{"compound": "ilmenite-type manganese metagermanate", "space_group": "R3̄", "measured": "ordered moment 4.6 μB (for Mn, at 4.2 K, by neutron diffraction, on a powder)", "method": "SCAN", "max. atomic spin moment m_s [μB]": 4.397}